1. AcBr2I in Cmcm, #63, neutral bromine vacancy (VBr), calculated in a cell of 24 atoms: r2SCAN+D3(BJ) average outward relaxation of the first-neighbor shell around the defect -0.050 Å, max. displacement of host atoms 0.111 Å
2. Ir3In7 in Im-3m, #229, neutral iridium-on-indium antisite (IrIn) (7-fold site), calculated in a cell of 40 atoms: DFT-PBEsol (remark: doubtful) total spin magnetic moment of the cell 0.464 Bohr magnetons, largest local spin magnetic moment μ_spin 0.133 Bohr magnetons
3. NbPtSi(010) in Pnma, #62, slab thickness = 7.6 Å: BEEF-vdW work function 4.75 eV
4. K2UO4 in I4/mmm, neutral U vacancy, 35-atom cell, from the pure elements: SevenNet-0 (machine-learned potential) energy of formation 19.65 eV
5. Pb3Se2Te in P-3m1, #164: DFT-HSE06 theoretical largest Eg near the Fermi energy 0.949 eV, theoretical HOMO-LUMO gap 0.949 eV
6. NbW2Mo in Fm-3m, #225: LAK electronic DOS in a window of about ±0.4 eV centered on the Fermi energy 0.421 states/eV per atom
7. CsCdAs(100) in P4/nmm, #129, slab thickness = 9.2 Å: DFT (LDA) E_vac − E_CBM 2.49 eV
8. Ta5W4Cu(110) in P4/mmm, #123, slab thickness = 9.1 Å: WC (remark: doubtful: it includes the strain energy of another functional's geometry) surface energy γ 3.06 J m⁻²
9. AmOCl(100) in P4/nmm, #129, slab thickness = 9.9 Å: DFT-PBEsol surface energy γ 0.75 J m⁻²
10. CaY2As2(100) in P4/mbm, #127, slab thickness = 11.6 Å: v2-sregTM work function 3.66 eV
11. Au4In7Bi in P-43m, Zn substituting for In (site 1 of 3), 1 in 14: r2SCAN+SOC (remark: doubtful: it includes the strain energy of another functional's geometry) substitutional energy 0.32 eV
12. Mg4NiB15 in Cm, middle pair: DFT-r2SCAN (remark: doubtful) energy of the pair relative to the two isolated defects -0.217 eV
13. Sc2CuGa3(11-20) in P3m1, #156, slab thickness = 4.2 Å: HISS theoretical energy band gap 0.00 eV
14. Mg14Ge5O24 in Pbam, #55: DFT-r2SCAN unit-cell edge length a 10.22 Å, lattice constant b 14.51 Å, unit cell dimension c 5.942 Å [measured: a = 10.231, b = 14.52, c = 5.947 Å (diffraction, on the paper's own axes)]
15. NaCuF3 in Pnma, #62: SevenNet-0+D3(BJ) (machine-learned potential) (remark: doubtful: it relaxed to a cell whose proportions differ from the given one's by over 8%) incompressibility 67 GPa
16. LaYBi in I4/mmm, #139, zirconium dopant on a lanthanum site (ZrLa), on 1 of 10 sublattice sites: DFT (LDA) electronic DOS in a window of about ±0.4 eV centered on the Fermi energy 0.968 states/eV per atom